We ran PET-OMat-S (machine-learned potential) on Si2GeSn (space group P3m1) (-3% uniaxial strain along [11-20]) and found that its mean atomic volume is 24 Å3/atom.

We ran GFN1-xTB (tight binding) on Ga5YN6 (space group No. 8) and found that its mean atomic volume is 13 Å3/atom.

We ran PET-MAD-S 1.6 (machine-learned potential) on HfZrC2 (space group No. 166) ((0001) plane strained biaxially by +1%) and found that its mean atomic volume is 13 Å3/atom.

When ilmenite-type MgGeO3 (space group No. 148) (+1.5% [11-20] uniaxial strain) is calculated with rigid-ion Morse (force field), the mean atomic volume is 10 Å3/atom. In experiments on unstrained MgGeO3 (R-3), the volume is 9.67 Å³/atom (diffraction).

We ran optB88-vdW on SnReS3Se (space group No. 156) and found that its mean atomic volume is 22 Å3/atom.

We ran r2SCAN on B2 YZn and found that its mean atomic volume is 23 Å3/atom. As measured, it has a volume of 22.56 Å³/atom (diffraction).

When SnSi3C2Ge2 (space group No. 156) is calculated with PET-OMat-S (machine-learned potential), the mean atomic volume is 16 Å3/atom.

When Sc2In2AlN5 (space group No. 160) is calculated with PBEsol, the mean atomic volume is 11 Å3/atom.

We ran PBEsol on Mn3AgN (space group P-4m2) (+2% biaxial strain in the (001) plane) and found that its mean atomic volume is 12 Å3/atom. Experiment gives unstrained Mn3AgN (Pm-3m) a volume of 12.99 Å³/atom (diffraction).

When ZnFeGa4O8 (space group No. 216) (under 9 GPa pressure) is calculated with PBEsol, the mean atomic volume is 10 Å3/atom.

We ran PBEsol on Si2N2O (space group No. 36) ((010) plane strained biaxially by -1.2%) and found that its mean atomic volume is 12 Å3/atom. When unstrained Si2N2O (Cmc21) is measured, the volume is 11.81 Å³/atom (diffraction).

When ScNi6AsP3 (space group No. 187) (-1.2% [0001] uniaxial strain) is calculated with PET-OMAD-S (machine-learned potential), the mean atomic volume is 12 Å3/atom.

We ran LDA on zincblende SiGe and found that its mean atomic volume is 21 Å3/atom.

We ran PBE on SrHfCo2Ga10 (space group No. 47) and found that its mean atomic volume is 18 Å3/atom.

We ran PET-OMat-S (machine-learned potential) on Pd2Ga (space group No. 189) and found that its mean atomic volume is 15 Å3/atom. In the lab, Pd2Ga (Pnma) shows a volume of 14.54 Å³/atom (diffraction).

We ran MACE-MPA-0 (machine-learned potential) on Mo5Cr2 (space group Fmmm) and found that its mean atomic volume is 15 Å3/atom.